Computed values

According to HSEsol, a freestanding sheet of titanium disulfide (TiS2) (on the lattice of TiSe2) has a computed lowest direct bandgap of 1.208 eV.
According to HSE06@PBE, ordered Sn0.5Si0.5O2 (Pmma, No. 51) (at 6 GPa) has a computed lowest direct bandgap of 4.546 eV.
According to HSE03, ordered Hg0.5Mg0.5S (P3m1, No. 156) has a computed lowest direct bandgap of 1.491 eV.
At the HSE06@PBE level, a freestanding sheet of cadmium chloride (CdCl2) shows a computed lowest direct bandgap of 5.177 eV.
At the PW91 level, Hf2ZrTiO8 (Cmm2) shows a computed lowest direct bandgap of 2.508 eV.
At the vdW-DF-cx level, Al6P5As (R3) (on the lattice of Ga6P5As) shows a computed lowest direct bandgap of 2.297 eV.
At the HSE06@PBE level, InBNP (P-6m2, No. 187) (at 1 GPa) shows a computed lowest direct bandgap of 1.315 eV.
At the GW (G0W0@PBE) level, MoSeTe (P-6m2) (+5.4% shear strain between [11-20] and [1-100]) shows a computed lowest direct bandgap of 0.900 eV.
According to HSE03, Mg2Cd2S3Se (Cmmm) has a computed lowest direct bandgap of 0.805 eV.
At the SCAN level, Cs2LiBiBr6 (Fm-3m) shows a computed lowest direct bandgap of 3.497 eV.
According to HSE06@PBE, Hf2SrPbO6 (P4/mmm, No. 123) (on the lattice of BaSrHf2O6) has a computed lowest direct bandgap of 4.634 eV.
At the HSE06@PBE level, Hf2GeSiO8 (Pm) (+3% shear strain between [001] and [010]) shows a computed lowest direct bandgap of 4.462 eV.
At the HSE06 hybrid DFT level, alumina (Al2O3) (R-3, No. 148) (-4.5% biaxial strain in the (0001) plane, other dimensions held) shows a computed lowest direct bandgap of 8.591 eV. In experiments on unstrained Al2O3 (hR10, R-3c), the band gap is 8.7 eV (ceramic, >99% purity).
According to HSE06@PBE, PbZrO3 (Amm2) has a computed lowest direct bandgap of 3.953 eV.
At the mBJ level, TiO2 (P42/nmc) (on the lattice of HfO2) shows a computed lowest direct bandgap of 2.970 eV. In the lab, unstrained TiO2 (anatase, I41/amd) shows a smallest direct gap of 3.5 eV.
According to DFT-LDA, chalcopyrite copper gallium sulfide (+1.2% biaxial strain in the (100) plane) has a computed lowest direct bandgap of 0.721 eV. Measurements on unstrained CuGaS2 (chalcopyrite, I-42d) find a band gap of 2.43 eV (300 K).
According to HSE06@PBE, BiCaS2F (P4/nmm, No. 129) has a computed lowest direct bandgap of 1.160 eV.
According to HSE06@PBE, monoclinic hafnium oxide (at 2.5 GPa) has a computed lowest direct bandgap of 5.983 eV. As measured, HfO2 (monoclinic, P21/c) at ambient pressure has a smallest direct gap of 5.61 eV (powder, 300 K, diffuse reflectance).
At the r2SCAN meta-GGA level, rutile tin dioxide (+2% biaxial strain in the (110) plane, other dimensions held) shows a computed lowest direct bandgap of 1.290 eV. Measurements on SnO2 (P42/mnm) find a band gap of 3.5 eV (n-type electrode).
According to PBE0, fluorite ceria (+3% shear strain between [110] and [001]) has a computed lowest direct bandgap of 4.355 eV. Experimentally, unstrained CeO2 (fluorite, Fm-3m) has a smallest direct gap of 3.37 eV (powder, diffuse reflectance).
According to MS2, ordered Cs0.5K0.5Cl (R-3m, No. 166) (+1% biaxial strain in the (0001) plane) has a computed lowest direct bandgap of 5.541 eV.
At the PBE+D3(BJ) level, CdZnO2 (R3m) (+1% biaxial strain in the (0001) plane) (remark: doubtful: the gap is so narrow that the bands may be crossed or inverted) shows a computed lowest direct bandgap of 0.035 eV.
According to HSE06 hybrid DFT, Ge2SbGaSe5 (P3m1, No. 156) has a computed lowest direct bandgap of 0.587 eV.
At the DFT (PBE) level, 51R-silicon carbide (+4.5% biaxial strain in the (0001) plane) shows a computed lowest direct bandgap of 2.934 eV. As measured, unstrained SiC (cubic, F-43m) has a smallest direct gap of 6.0 eV (300 K).
According to HSE06@PBE, Zr2Au2Cs2PN3 (Fmm2, No. 42) has a computed lowest direct bandgap of 1.238 eV.
According to GW (G0W0@PBE), tetragonal platinum(II) sulfide (+1% biaxial strain in the (100) plane) has a computed lowest direct bandgap of 1.128 eV. Measurements on unstrained PtS (P42/mmc) find an optical gap of 0.8 eV (298 K).
At the HSE06 hybrid DFT level, rock-salt gallium nitride shows a computed lowest direct bandgap of 3.616 eV. When GaN (P63mc) is measured, the band gap is 3.39 eV (300 K).
At the HSE06@PBE level, Hf2Li6O7 (C2/c, No. 15) (+1.5% biaxial strain in the (001) plane) shows a computed lowest direct bandgap of 5.902 eV.
At the PBEsol0 level, BaAl2TiO6 (P4/mmm) shows a computed lowest direct bandgap of 2.445 eV.
At the HSE06 hybrid DFT level, Al3InZn2O8 (R-3m, No. 166) (at 12 GPa) shows a computed lowest direct bandgap of 5.070 eV.
At the HSE06@PBE level, moschelite (mercurous iodide) shows a computed lowest direct bandgap of 2.577 eV.
According to DFT (PBEsol), TiSiO4 (P2) (+0.8% uniaxial strain along [010]) has a computed lowest direct bandgap of 3.986 eV.